Simulation summary

We ran PBE on Ni₂MnTl (space group No. 225) and found that its density of states within about 0.2 eV of the Fermi level is 0.703 states/eV per atom, its mean Fermi velocity is 4.549 10⁵ m/s, its spin polarisation near the Fermi level is -33.43 %, its shear modulus (Hill average) is 25.00 GPa, its Young's modulus (Hill average) is 70.35 GPa and its elastic constant C11 is 132.9 GPa.
We ran rev-vdW-DF2 on GePbCSn (space group No. 25) (at a pressure of 4.5 GPa) (remark: doubtful) and found that its mean Fermi velocity is 7.387 10⁵ m/s.
When rock-salt MoN is calculated with PET-MAD-S 1.6 (machine-learned potential), the volume is 10.1 Å³ per atom. Measurements on MoN (P63mc) find a volume of 10.01 Å³/atom (diffraction).
We ran PBE on ScMgGe (space group No. 194) and found that its density of states within about 0.2 eV of the Fermi level is 0.412 states/eV per atom.
We ran PET-OMAD-S (machine-learned potential) on TlSe (space group I4/mcm) and found that its volume is 26.1 Å³ per atom.
We ran r²SCAN on Ca₃YCrO₆ (space group No. 167) and found that its net magnetic moment is 0.00 μB per atom.
When Al3PAs2 (space group Imm2) is calculated with r²SCAN, the hole mass (harmonic mean over directions) is 0.301 m_e, the shear modulus (Hill average) is 47.14 GPa, the Young's modulus (Hill average) is 118.3 GPa, the Poisson's ratio (Hill average) is 0.255 and the Vickers hardness (empirical estimate) is 7.118 GPa.
We ran PBE+D3(BJ) on Ti₂SeTe₃ (space group No. 156) and found that its lowest optical phonon at the zone centre (negative if imaginary) is 22.15 cm⁻¹.
We ran PW91 on Co₃Pt₂Ni₃ (space group No. 115) and found that its density of states within about 0.2 eV of the Fermi level is 1.209 states/eV per atom, its spin polarisation near the Fermi level is -69.23 % and its largest spin moment on one atom is 1.790 μB.
We ran PBEsol on anti-K2NiF4-type Sr₄Sb₂O and found that its elastic constant C13 is 23.95 GPa, its elastic constant C33 is 79.58 GPa, its elastic constant C44 is 24.86 GPa, its Poisson's ratio (Hill average) is 0.230, its longitudinal speed of sound in a polycrystal is 4.183 km/s and its transverse speed of sound in a polycrystal is 2.476 km/s.
When AgPO2H2 (space group C2/m) is calculated with LDA (remark: doubtful: it includes the strain energy of another functional's geometry), the formation energy is -0.84 eV per atom.
When PtMoSe₄ (space group No. 10) (at a pressure of 1 GPa) is calculated with PBEsol, the density of states within about 0.2 eV of the Fermi level is 0.614 states/eV per atom.